GeGaSbTe$_{4}$, Al on the Ge site in a sheet, 1 in 4; GGA-PBEsol (remark: doubtful); electron work function 5.0 eV
IrPd$_{2}$NiGe$_{2}$ (P-4m2), (001) surface plane, 12.9 Å film; GGA-PBEsol; electron work function 4.7 eV
NbAs (I4$_{1}$md), (110) surface plane, 3.6 Å film; GGA-PBEsol; electron work function 4.3 eV
rock-salt MnO, (110) surface plane, 6.3 Å film; GGA-PBE (remark: not the ground state); electron work function 3.4 eV
AlBP$_{2}$ (C2/m), (100) surface plane, 17.7 Å film; GGA-PBE; electron work function 5.2 eV
NbSnSe$_{2}$Te$_{2}$ (P2/m), isolated sheet, 1 layer; PBE+D3(BJ); electron work function 5.1 eV
YPbPS (P4/mmm), (110) surface, 11.5 Å film; GGA-PBEsol; electron work function 3.4 eV
IrMoO$_{5}$ (Amm2), (010) surface plane, 3.9 Å film; r²SCAN; electron work function 5.8 eV
InSb$_{3}$Te$_{6}$, P on the Te site (site 5 of 6) in a sheet, 16.7% P; PBE+D4 (remark: doubtful); electron work function 5.0 eV
IrRh$_{5}$, (100) slab, about 13 Å thick ({111} on the underlying cubic axes), with Pt for the outermost Rh; GGA-PBE; electron work function 5.5 eV
TiNbRu2 (P4/mmm), (110) surface, 6.5 Å film; GGA-PBE; electron work function 4.5 eV
bcc In, (001) surface plane, 7.6 Å film; revPBE; electron work function 3.8 eV; vs observed: In (I4/mmm): work function = 4.12 eV
IrPdSi$_{2}$ (Pmn2$_{1}$), (100) surface plane, 3.5 Å film; r²SCAN; electron work function 4.7 eV
MoSi2-type Ti$_{2}$Zn (I4/mmm), (110) surface plane, 4.3 Å film; GGA-PBE; electron work function 4.1 eV
TaS$_{2}$, P on the S site in a sheet, 1 in 24; GGA-PBE; electron work function 5.9 eV
WMoS$_{2}$Se$_{2}$, P on the Se site (next to 1 Mo and 2 W) in a sheet, 1 in 12; GGA-PBE (remark: doubtful); electron work function 5.8 eV
ZrTiN (Pmn2$_{1}$), (100) surface plane, 7.9 Å film; GGA-PBE; electron work function 3.1 eV
MoP2 (Cmc21), (010) surface, 22.3 Å film; GGA-PBEsol; electron work function 4.8 eV
TaNbN$_{2}$ (Amm2), (100) surface plane, 13.3 Å film; HSE; electron work function 4.1 eV
Nb2CN (R-3m), (11-20) surface, 6.3 Å film; GGA-PBEsol; electron work function 3.9 eV
PbBi (P4/mmm), (110) surface plane, 12.5 Å film; GGA-PBEsol; electron work function 3.8 eV
MgRh, (110) slab, about 11 Å thick, with Ni for the outermost Rh; GGA-PBEsol; electron work function 3.8 eV
Al (R-3m), (10-11) surface plane, 5.8 Å film; r²SCAN; electron work function 4.3 eV; vs observed: Al (phase not stated): work function = 4.2 eV (mean of literature values)
VCrCl$_{6}$, isolated sheet; GGA-PBEsol; electron work function 5.8 eV